formula, symmetry, system, method, remark, result, experiment
cubic TeZn, -, "(110) slab, 13.1 Å thick film", PBEsol, doubtful: it includes the strain energy of another functional's geometry, surface energy per unit area 0.3 J/m², "surface energy = 0.56 J/m² ((110) face, fracture energy, fracture experiments)"
6R-CaSi2, R-3m, "(11-20) surface, 7.8 Å film", PBE, -, mean nearest-neighbour (NN) spacing 2.530 angstrom; film thickness measured between the outermost atomic centers 6.335 angstrom; shortest interatomic distance d_min 2.286 angstrom, -
ordered TiS1.5Se0.5, Cm, "sheet, 1L", PBE+D3(BJ), -, mean nearest-neighbour (NN) spacing 2.426 angstrom; separation of the outermost nuclei along the surface normal 3.167 angstrom; length of lattice vector a 3.339 angstrom; unit-cell parameter b 5.783 angstrom, -
Ba3HfTi2O9, P-3m1, -, SevenNet-l3i5 (machine-learned potential), -, V/N 14 Å³ per atom, -
AlAs3GaIn, Pm, -, PBE, doubtful: it includes the strain energy of another functional's geometry, formation energy from the elements -0.3 eV per atom, -
2H-LiNbS2, -, "(11-20) slab, 8.3 Å thick film", PBEsol, doubtful: the gap is so narrow that the bands may be crossed or inverted, calculated min. direct gap 0.070 eV, -
ordered Mg0.25Zn0.75O, R3m, "(11-20) slab, 8.1 Å thick film", PBEsol, -, electron affinity χ 4.2 eV, -
Ag, R-3m, "(0001) slab, 7.3 Å thick film", SCC-DFTB (tight binding), -, "near-Fermi-level density of states (DOS, window half-width ≈ 0.2 eV) 0.374 states/eV per atom", -
ThCr2Si2-type BaRu2As2, I4/mmm, "(101) surface, 7.9 Å film", PBE, -, mean nearest-neighbour (NN) spacing 2.621 angstrom; film thickness measured between the outermost atomic centers 6.751 angstrom; shortest interatomic distance d_min 2.395 angstrom, -
1T-HfS2, -, "point defect S_i⁰, (0001) biaxial strain ε = -3%, 27-atom cell, Hf-rich limit", vdW-DF2, doubtful: it includes the strain energy of another functional's geometry, ΔE_f 6.1 eV, -
FeB-type BTi, -, "point defect P_B, 1-in-16 replacement", PBE, -, "near-Fermi-level density of states (DOS, window half-width ≈ 0.4 eV) 0.515 states/eV per atom", -
FeCoSn2, P6/mmm, -, MACE-MPA-0 (machine-learned potential), -, V/N 17 Å³ per atom, -
bcc Fe, Im-3m, -, PBE, -, net magnetization 2.2 μ_B/atom, saturation moment per atom = 2.2 μB (bulk)
6H-ZnS, P63mc, -, LDA, -, calculated VBM–CBM gap 2.1 eV, band gap = 3.84 eV (6H)
ordered RuGe0.25Si0.75, R3, "point defect Mn_Ru (next to 1 Ge, 6 Ru and 6 Si), 1-in-16 replacement", PBEsol, -, energy of substitution 0.5 eV, -
β-Ti3Au, Pm-3n, "neutral Ti-on-Au antisite, 32-atom cell, Ti-rich", PBEsol, -, ΔE_f 0.6 eV, -
AlGaMgO4, Imma, "point defect V_O⁰ (next to 1 Al, 2 Ga and 1 Mg), 28-atom simulation cell, with respect to the elemental phases", PBE+D3(BJ), doubtful: it includes the strain energy of another functional's geometry, ΔE_f 5.8 eV, -
L12 Fe3Pt, Pm-3m, -, PBE, -, formation energy from the elements -0.1 eV per atom, -
zincblende AlP, -, -, HSE06, -, calculated min. direct gap 4.163 eV, smallest direct gap = 3.62 eV (experimental value from Madelung's handbook)
ReW2, -, "(001) film, ~13 Å thick ({110} of the parent cubic lattice)", r2SCAN, -, total density of states (TDOS) at E_F 0.802 states/eV per atom, -
MnP-type GePt, -, -, PET-OMat-S (machine-learned potential), -, formation energy from the elements -0.5 eV per atom, formation enthalpy = -0.47 eV per atom (by direct synthesis calorimetry)
GaMo4S4Se4, Cm, "point defect Ga_i⁰, 26-atom simulation cell, with respect to the elemental phases", PET-OMat-S (machine-learned potential), -, ΔE_f 2.1 eV, -
AlC2Ta3, P63/mmc, "point defect N_C, x_N = 25%", PBEsol, -, length of lattice vector a 3.071 angstrom; length of lattice vector c 19.12 angstrom; avg. dopant–NN distance (6 neighbors) 2.205 angstrom; lattice volume change on a per-atom basis -0.433 %, -
AuIn2Sn2, Fmm2, -, r2SCAN, doubtful, "near-Fermi-level density of states (DOS, window half-width ≈ 0.4 eV) 0.445 states/eV per atom", -